Calculations on a neutral Ge vacancy (site 2 of 2) in hexagonal FeGe [P6/mmm] (36-atom cell) with SCAN yield a DOS near E_F (about ±0.4 eV) of 0.587 states/eV per atom, a spin polarisation near the Fermi level of -5.91 %, a total magnetization of the cell of 37.68 μ_B and a largest on-site spin moment of 2.240 μ_B.
Calculations on the (110) face of Mo3W [Cmme] (7.8 Å film) with PET-OMat-S (machine-learned potential) yield a specific surface energy of 3.06 J m-2.
Calculations on a (010) film of NiGe (about 10 Å thick, with Pd for the outermost Ni) with LDA yield a DOS near E_F (about ±0.2 eV) of 0.335 states/eV per atom.
With LDA, we obtain for the (010) surface of monoclinic HfO2 [P21/c] (10.3 Å film) a calculated minimum vertical band gap of 1.823 eV. When bulk HfO2 (monoclinic, P21/c) is measured, the smallest direct gap is 5.61 eV (powder, 300 K, diffuse reflectance).
Calculations on ZrHf2STe4Se [Cm] with PET-OMat-S (machine-learned potential) (remark: doubtful: it includes the strain energy of another functional's geometry) yield an alloy formation enthalpy from the Cm parent compounds Hf2ZrSSe5 and Hf2ZrSTe5 of -1.390 meV atom⁻¹.
With PET-OMAD-S (machine-learned potential), we obtain for a neutral nitrogen vacancy (next to 5 Ti and 1 Zr) in Ti2ZrN3 [I4/mmm] (30-atom cell, from the pure elements) a defect formation energy of 2.86 eV.
With PBE, we obtain for the (100) face of ZrGeO4 [I-4m2] (7.7 Å film) a specific surface energy of 0.73 J m-2.
With LDA, we obtain for a neutral sulfur-on-selenium antisite in a sheet of Ge2SSe (36-atom cell) a CBM depth below vacuum of 3.55 eV.
With PBE, we obtain for the (10-10) face of TaW2 [P-3m1] (3.9 Å film) a specific surface energy of 3.29 J m-2.
Calculations on a two-dimensional structure of MoSeS [C2/m] (2 layers) with LDA yield a calculated E_g of 1.17 eV. In the lab, MoSeS (P3m1) shows an optical gap of 1.78 eV (film, 1 layer, 0 K, photoluminescence of the neutral exciton).
Calculations on SnMg4Si3N8 [R3m] with PBE (remark: doubtful) yield an ε_s of 10.8.
Calculations on the (001) face of SnNa4S4 [P-421c] (6.9 Å film) with PBEsol yield a CBM depth below vacuum of 3.79 eV.
With PBE, we obtain for the (001) surface of AlPO4 [P21] (13.5 Å film) a specific surface energy of 0.87 J m-2.
With PBE, we obtain for a neutral silicon-on-molybdenum antisite in MoW2Si6 [C222] (36-atom cell, from the pure elements) (remark: doubtful: it includes the strain energy of another functional's geometry) a defect formation energy of 4.79 eV.
With PBE, we obtain for MgZnF4 [Cmmm] (remark: without LO-TO splitting) a highest phonon wavenumber at q = 0 (without LO–TO splitting) of 491 1/cm.
With PBE+D3(BJ), we obtain for a two-dimensional structure of YBr3 [C2/m] (2 layers) a CBM depth below vacuum of 3.56 eV.
Calculations on rubidium replacing cesium in CLYC (YLiCs2Cl6) (1 in 8) with PBEsol+SOC (remark: doubtful: it includes the strain energy of another functional's geometry) yield a substitution energy of 0.22 eV.
With LDA, we obtain for the (010) face of FeB-type TiSi [Pnma] (5.5 Å film) a DOS near E_F (about ±0.2 eV) of 0.641 states/eV per atom.
Calculations on CaI2 [P-3m1] with PBE+D3(BJ) yield an a of 4.434 Å, a c-axis length of 6.924 Å, a mass per unit volume of 4.140 g/cm³, an avg. NN distance r_NN of 3.119 Å and a mean separation ⟨d⟩ between calcium and its 6 closest neighbors of 3.119 Å. In experiments on it, a = 4.48 Å (CdI2 type) and the density is 3.96 g/cm³ (hexagonal).
With PBE, we obtain for Mg2GeZnO4 [P2/m] a mass per unit volume of 4.819 g/cm³, an avg. NN distance r_NN of 2.159 Å, an a of 5.408 Å, a length of lattice vector b of 3.102 Å, a c-axis length of 5.460 Å and a cell angle beta (conventional cell) of 109.5 degrees.
With PBEsol, we obtain for the (100) face of Al3NiRu2 [Cmmm] (6.2 Å film) an avg. NN distance r_NN of 2.519 Å, a slab thickness d between the centres of the outermost atoms of 4.172 Å and a shortest nearest-neighbor distance of 2.442 Å.
Calculations on Cd4PbSe5 [Imm2] with HSE06@PBE yield a calculated E_g of 1.70 eV.
With PBEsol, we obtain for the (111) face of Cu3Au-type InLa3 (5.9 Å film) a DOS near E_F (about ±0.2 eV) of 1.329 states/eV per atom.
Calculations on Ga4ZnMgO8 [F-43m] with PBEsol yield a mass per unit volume of 5.648 g/cm³, an avg. NN distance r_NN of 1.979 Å, an a of 8.359 Å, a mean separation ⟨d⟩ between zinc and its 4 closest neighbors of 1.974 Å and a mean separation ⟨d⟩ between magnesium and its 4 closest neighbors of 1.971 Å.